DFT (r2SCAN) run on Zr3Ti3Sn2P (space group P-62m), at the lattice parameters of Zr3Ti3Ge2P finished: calculated E_gap = 0.0 eV
DD-r2SCANH run on RbBiIn2Cl6 (space group R3) finished: calculated E_gap = 4.5 eV
PBEsol+D3(BJ) run on Na3AsS4 (space group Pmn21) finished: calculated E_gap = 2.2 eV
HSE03 run on Zr4AlC2As (space group P-6m2), on the lattice of Zr4SnC2As finished: calculated E_gap = 0.0 eV
DFT-LDA run on BaGeTe2 (space group R-3m) finished: calculated E_gap = 1.4 eV
hybrid DFT (HSE06) run on TaRh (space group P4/mmm), at the lattice parameters of VRh finished: calculated E_gap = 0.0 eV [experiment: unstrained TaRh (phase not stated): band gap = 0 eV (a metal, no gap)]
DFT (r2SCAN) run on Cs2O (space group Fm-3m) finished: calculated E_gap = 2.0 eV [experiment: Cs2O (R-3m): band gap = 2.0 eV]
HSE06+D3(BJ) run on ZrSnSe2Te2 (space group Pm) finished: calculated E_gap = 0.0 eV
rVV10 run on Sn2S2SeTe (space group P3m1), at the lattice parameters of Ti2S2SeTe finished: calculated E_gap = 0.0 eV
DFT-LDA run on MgO, uniaxial strain ∥ [001]: +2%, transverse dimensions constant finished: calculated E_gap = 4.8 eV [experiment: unstrained MgO (Fm-3m): band gap = 7.8 eV (direct)]
DFT (r2SCAN) run on Sr2ZnO2Br2 (space group C2/m), +1% biaxial strain in the (100) plane, other dimensions held finished: calculated E_gap = 4.2 eV
WC run on Ir5Al4Ge (space group P4/mmm), uniaxial strain ∥ [110]: +2%, transverse dimensions constant finished: calculated E_gap = 0.0 eV
HSE12 run on SiP (space group P-3m1) finished: calculated E_gap = 1.0 eV [experiment: SiP (Cmc21): band gap = 1.71 eV]
DFT (r2SCAN) run on SnGeO4 (space group I-4m2), +2% isotropic strain within the (001) plane finished: calculated E_gap = 1.9 eV
HSE03 run on Ga2TeSe (space group R3m), +1.5% isotropic strain within the (0001) plane finished: calculated E_gap = 0.9 eV [experiment: GaTe0.5Se0.5 (alloy, monoclinic, C2/m): band gap = 1.8 eV (nanostructure, photoluminescence)]
DD-RSH-CAM run on 2H-CuAlO2, uniaxial strain ∥ [1-100]: -4.5%, transverse dimensions constant finished: calculated E_gap = 4.3 eV